Computed values

PtSTe (No. 8), [010] axis strained uniaxially by -1.5% by GGA-PBEsol => lattice constant a 10.53 Å, lattice constant b 7.468 Å, lattice constant c 8.455 Å, density 9.086 g/cm³, mean distance to the nearest neighbour 2.482 Å, shortest distance from Te to its first shell of neighbours 2.618 Å
alpha-dimagnesium silicate, [100] axis strained uniaxially by -0.75% by r²SCAN => lattice constant a 10.09 Å, lattice constant b 5.973 Å, lattice constant c 4.753 Å, density 3.263 g/cm³, mean distance to the nearest neighbour 1.753 Å, shortest distance from Mg to its first shell of neighbours 2.031 Å; vs observed: Mg2SiO4 (Pnma): a = 10.201, b = 5.984, c = 4.755 Å (diffraction, on the paper's own axes); unstrained Mg2SiO4 (forsterite, Pnma): density 3.222 g/cm³
diantimony trisulfide (No. 166), +2.4% (0001) biaxial strain by PBE+D3(BJ) => lattice constant a 3.972 Å, lattice constant c 26.49 Å, density 4.676 g/cm³, mean distance to the nearest neighbour 2.726 Å, shortest distance from Sb to its first shell of neighbours 2.685 Å, longest distance from Sb to its first shell of neighbours 2.888 Å; vs observed: unstrained Sb2S3 (orthorhombic, Pnma): density 4.6 g/cm³
boron nitride (No. 187) by r2SCAN+rVV10 => lattice constant a 2.502 Å, lattice constant c 6.450 Å, density 2.357 g/cm³, mean distance to the nearest neighbour 1.445 Å, shortest distance from N to its first shell of neighbours 1.445 Å, longest distance from N to its first shell of neighbours 1.445 Å; vs observed: a = 2.504, c = 6.661 Å (α, hexagonal); BN (phase not stated): density 2.25 g/cm³ (ceramic, 0 to 5% porosity)
Bi2Te3 (R-3m) by PBE+D3(BJ) => lattice constant a 4.383 Å, lattice constant c 30.14 Å, density 7.955 g/cm³, mean distance to the nearest neighbour 3.103 Å; vs observed: a = 4.38, c = 30.436 Å (rhombohedral tetradymite, 300 K, hexagonal setting, powder XRD), density 7.86 g/cm³ (tetradymite structure, from X-ray cell)
Cd₂SeTe (No. 160), +1% (0001) biaxial strain by GGA-PBEsol => lattice constant a 4.495 Å, lattice constant c 21.61 Å, density 5.683 g/cm³, mean distance to the nearest neighbour 2.690 Å, shortest distance from Cd to its first shell of neighbours 2.637 Å, longest distance from Cd to its first shell of neighbours 2.813 Å
Nb₂CN (No. 164), +1% (0001) biaxial strain by GGA-PBEsol => lattice constant a 3.043 Å, lattice constant c 5.396 Å, density 8.128 g/cm³, mean distance to the nearest neighbour 2.208 Å, shortest distance from N to its first shell of neighbours 2.230 Å, longest distance from N to its first shell of neighbours 2.230 Å
TaNbO₅ (No. 25), [001] axis strained uniaxially by -2% by GGA-PBE => lattice constant a 3.864 Å, lattice constant b 13.13 Å, lattice constant c 3.873 Å, density 5.984 g/cm³, mean distance to the nearest neighbour 1.906 Å, shortest distance from Ta to its first shell of neighbours 1.899 Å
lutetium orthoaluminate (No. 74) by r²SCAN => lattice constant a 5.167 Å, lattice constant b 7.409 Å, lattice constant c 5.190 Å, density 8.355 g/cm³, mean distance to the nearest neighbour 1.946 Å, shortest distance from O to its first shell of neighbours 1.875 Å; vs observed: LuAlO3 (perovskite, Pnma): density 8.34 g/cm³ (single crystal)
LiLaRu₂O₆ (No. 123), pressurized to 5 GPa by GGA-PBE => lattice constant a 3.922 Å, lattice constant c 7.649 Å, density 6.265 g/cm³, mean distance to the nearest neighbour 2.080 Å, shortest distance from La to its first shell of neighbours 2.618 Å, longest distance from La to its first shell of neighbours 2.773 Å
Hf₂TiMoSi₂ (No. 11), +1.2% (010) biaxial strain by GGA-PBE => lattice constant a 7.018 Å, lattice constant b 3.522 Å, lattice constant c 8.343 Å, density 8.970 g/cm³, mean distance to the nearest neighbour 2.623 Å, shortest distance from Hf to its first shell of neighbours 2.735 Å
CdSnSiGeO₇ (No. 1), [010] axis strained uniaxially by +1.2% by r²SCAN => lattice constant a 4.738 Å, lattice constant b 5.552 Å, lattice constant c 5.506 Å, density 5.347 g/cm³, mean distance to the nearest neighbour 1.759 Å, shortest distance from O to its first shell of neighbours 1.612 Å